According to r2SCAN+rVV10, the (01-12) surface plane of Co2AlRh3Se2S6 [R-3m] (remark: may be polar) has a surface energy of 1.02 J/m2.
At the r2SCAN with the coupling to phonons level, TiV3C4 [R-3m] (spin-orbit: if heavy) shows a Sommerfeld coefficient γ in r2SCAN, with any correction for spin-orbit coupling of 17.05 mJ/(mol K²).
At the Boltzmann equation in PET-MAD, on a structure that the potential relaxed and DFT didn't level, KZnInTe3 [P41212] (temperature: 300) shows a mean lattice thermal conductivity at 300 K by the Boltzmann equation in a learned potential of 0.69 W/(m K), a lattice thermal conductivity in its best direction at 300 K by the Boltzmann equation in a learned potential of 1.18 W/(m K), a lattice thermal conductivity in its worst direction at 300 K by the Boltzmann equation in a learned potential of 0.45 W/(m K), a ratio of the best direction's lattice thermal conductivity to the worst's at 300 K by the Boltzmann equation in a learned potential of 2.65, a mean lattice thermal conductivity with one isotope of each element at 300 K by the Boltzmann equation in a learned potential of 0.70 W/(m K) and a mean width of the phonons, as a share of their frequency, at 300 K by the Boltzmann equation in a learned potential of 2.99 %.
According to r2SCAN+U, BiCuO2 [C2/c] has a calculated band gap of 1.63 eV.
At the r²SCAN level, Ga4SiO8 [C2/m] shows an electronic permittivity by r2SCAN of 3.47.
According to G0W0 with spin-orbit coupling, CdIn2SnP4 [I-4] has a calculated band gap of 1.16 eV.
At the r²SCAN level, IrPd2Ag [R-3m] shows a density of 14.05 g/cm³, an energy above competing phases of 109 meV/atom, a cohesive energy of 4.48 eV/atom and a states at Fermi level of 0.96 per eV per atom.
According to HSE06, Rb2PbUO6 [Fm-3m] has a magnetic moment of 0.00 μB/atom.
At the strained cells' stresses (r2SCAN+U) level, Cu2MoO4 [C2/c] (temperature: 900, bands: hse06, carriers: electrons, doping: 19) shows a longitudinal modulus, as AMSET was given it of 101 GPa.
At the PBEsol level, LiNiPtSb [P4/nmm] shows a lowest plasma frequency of any direction of 4.58 eV, a highest plasma frequency of any direction of 6.01 eV, a plasma frequency along a of 4.58 eV, a plasma frequency along b of 4.58 eV, a plasma frequency along c of 6.01 eV and a root-mean-square Fermi velocity of 5.06 10⁵ m/s.
At the r²SCAN level, LiNb2Pd [P4/nmm] shows a density of 7.50 g/cm³, an energy above competing phases of 25 meV/atom and a states at Fermi level of 0.73 per eV per atom.
According to HSE06, YTiRuO6 [P2/c] (remark: without LO-TO splitting) has a highest zone-center phonon of 757 cm-1.
According to r2SCAN+D4, Zr2CI2 [R-3m] has a density of 6.37 g/cm³, an energy above competing phases of 12 meV/atom and a states at Fermi level of 0.14 per eV per atom.
At the r²SCAN level, the (010) surface plane of SnGe7B24 [Cm] shows a work function of 4.75 eV.
According to r²SCAN, Ti8C3N5 [R-3m] has a density of 5.23 g/cm³, an energy above competing phases of 3 meV/atom, a cohesive energy of 6.88 eV/atom and a states at Fermi level of 0.36 per eV per atom.
According to Boltzmann equation in the hybrid HSE06, with Si's mass set to 72.6, SnGe4Si2 [P-1] (temperature: 300, mass of: Si, mass: 72.6) has a share of the lattice thermal conductivity that is tunnelling between modes at 300 K by the Boltzmann equation in HSE06, with one element's mass changed of 1.07 %, a share of the heat-carrying phonons' scattering that is by four-phonon collisions at 300 K by the Boltzmann equation in HSE06, with one element's mass changed of 6.3 %, a free path beyond which half of the heat is carried at 300 K by the Boltzmann equation in HSE06, with one element's mass changed of 518.9 nm, a lattice thermal conductivity along a at 300 K by the Boltzmann equation in HSE06, with one element's mass changed of 26.07 W/(m K), a lattice thermal conductivity along b at 300 K by the Boltzmann equation in HSE06, with one element's mass changed of 25.67 W/(m K) and a lattice thermal conductivity along c at 300 K by the Boltzmann equation in HSE06, with one element's mass changed of 26.53 W/(m K).
According to r2SCAN+rVV10, alpha-Ba2ZrF8 has a shear modulus of 30 GPa and a Young's modulus of 77 GPa.
At the Boltzmann equation in r2SCAN level, Tl2AgAl3Si3O12 [Cc] (temperature: 300) shows a mean lattice thermal conductivity at 300 K by the Boltzmann equation in r2SCAN of 1.08 W/(m K), a lattice thermal conductivity in its worst direction at 300 K by the Boltzmann equation in r2SCAN of 1.01 W/(m K), a ratio of the best direction's lattice thermal conductivity to the worst's at 300 K by the Boltzmann equation in r2SCAN of 1.13, a mean width of the phonons, as a share of their frequency, in r2SCAN at 300 K of 3.5 % and a share of the lattice thermal conductivity that is tunnelling between modes at 300 K by the Boltzmann equation in r2SCAN of 44.49 %.
At the G0W0@r2SCAN level, Sc2PS [P4/mmm] shows a lifetime of electrons at 2 eV by G0W0 of 3.4 fs, an inelastic mean free path of electrons at 2 eV by G0W0 of 1.1 nm, an inelastic mean free path of electrons at 5 eV by G0W0 of 0.6 nm, a lifetime of holes at 2 eV by G0W0 of 16.3 fs and an inelastic mean free path of holes at 2 eV by G0W0 of 9.0 nm.
At the r²SCAN level, Hf15SiO32 [I-42m] shows an electronic permittivity of 4.59, a lowest optical vibration at Γ of -43 cm⁻¹ and a highest vibration at Γ, with the longitudinal shift of 904 cm⁻¹.
At the r²SCAN level, K2TlZn6Sc3O12 [C2/m] shows a volume of 12.9 Å³/atom.
According to r²SCAN, LiCm7O12 [R-3] has a density of 10.97 g/cm³, an energy above competing phases of 10 meV/atom, a cohesive energy of 6.36 eV/atom and a states at Fermi level of 0.59 per eV per atom.
At the r2SCAN, for one domain at 0 K level, Mg3TaON3 [R3m] shows a size of the longitudinal piezoelectric coefficient d along c of 5.0 pC/N.
According to r2SCAN+rVV10, the (311) surface of MgCdSb4 [F222] (remark: may be polar) has a surface energy of 0.54 J/m2.
According to r²SCAN, the (10-10) surface plane of InGa3N4 [P6_3mc] has an ionization potential of 5.40 eV.
At the r2SCAN+rVV10, for the best-conducting or the mean polarisation level, Ta3W2 [I4/mmm] (remark: above a zero of ε1 at 1.68 eV that is too damped to count) shows an energy of the lowest plasmon for the best-conducting or the mean polarisation of 23.79 eV.
According to r²SCAN, Cs4SnO4 [C2/c] has a magnetic moment of 0.00 μB/atom.
At the r²SCAN level, Na2AgAuO4 [P2/m] shows a volume of 13.1 Å³/atom.
According to HSE06, cubic strontium metagermanate has a calculated least direct gap of 2.80 eV, a calculated band gap with spin-orbit coupling of 2.07 eV, a density of 6.32 g/cm³ and an energy above competing phases of 123 meV/atom. In the lab, it shows a smallest direct gap of 3.5 eV (cubic perovskite) and a band gap of 2.7 eV (cubic perovskite). In the lab, SrGeO3 (triclinic, P-1) shows a density of 4.47 g/cm³ (direct density measurement).
According to r²SCAN, Al28Si6P21 [P-4m2] has a density of 2.36 g/cm³, an energy above competing phases of 44 meV/atom, a cohesive energy of 4.16 eV/atom and a states at Fermi level of 0.08 per eV per atom.
At the r²SCAN level, TlSn2SbTe2 [P-3m1] shows a formation energy of -0.17 eV/atom.
According to r2SCAN+rVV10, VWReS6 [P63/m] has a magnetic moment of 0.00 μB/atom.